## alpha-NaFeO2-type KBiSe2
HSE06 hybrid DFT results
average volume per atom: 30 A^3/atom
expt.: volume 30.22 Å³/atom (298 K, diffraction)